SevenNet-l3i5 (machine-learned potential) gives trigonal As2 Ga3 In3 Sb4 (P3m1) (remark: without LO-TO splitting) a highest zone-center phonon of 203 cm⁻¹.
PET-OMAD-S (machine-learned potential) predicts that rhombohedral Mg1 O3 Ti1 (R32) (remark: without LO-TO splitting) has a highest zone-center phonon of 760 cm⁻¹. In the lab, Mg1 O3 Ti1 (R-3) shows a highest zone-centre phonon of 714 cm⁻¹ (powder, 293 K, Raman spectroscopy).
LDA gives cubic Cu1 Hf1 In1 Ni1 (F-43m) (remark: without LO-TO splitting) a highest zone-center phonon of 187 cm⁻¹.
vdW-DF-C09 predicts that 1T-TaTe2 (P-3m1) (remark: without LO-TO splitting) has a highest zone-center phonon of 217 cm⁻¹.
PBEsol predicts that monoclinic Ba2 Ca1 O4 Sr1 (P2/m) (remark: without LO-TO splitting) has a highest zone-center phonon of 429 cm⁻¹.
rVV10 predicts that triclinic F5 N2 P1 (P1) (remark: without LO-TO splitting) has a highest zone-center phonon of 2317 cm⁻¹.
PBEsol predicts that hexagonal Bi1 Sb1 Sc2 (P6_3/mmc) (biaxially strained by +1.5% in the (0001) plane, cell otherwise fixed) (remark: without LO-TO splitting) has a highest zone-center phonon of 238 cm⁻¹.
PBEsol predicts that orthorhombic Bi2 Ge1 O5 (Cmc2_1) (remark: without LO-TO splitting) has a highest zone-center phonon of 799 cm⁻¹.
HSE06 predicts that orthorhombic Sn1 Zr1 (Cmcm) (remark: without LO-TO splitting) has a highest zone-center phonon of 216 cm⁻¹.
r2SCAN gives tetragonal Cs2 H4 Mg1 (I4/mmm) (remark: without LO-TO splitting) a highest zone-center phonon of 1051 cm⁻¹.
r2SCAN predicts that orthorhombic ordered Sn0.1Ge0.3Si0.6 (Imm2) ((100) in-plane biaxial strain of -1.5%) (remark: doubtful: differences from other cells or methods may come from unequal k-meshes, smearings or other settings; without LO-TO splitting) has a highest zone-center phonon of 498 cm⁻¹.
PBEsol gives cubic Cu1 Mg1 Rh1 Zr1 (F-43m) (remark: without LO-TO splitting) a highest zone-center phonon of 283 cm⁻¹.